Sc6AgTe2 (Pnma): theory against experiment

Volume: calculated: r²SCAN 23.57 Å³/atom | expt.: 23.34 Å³/atom (diffraction)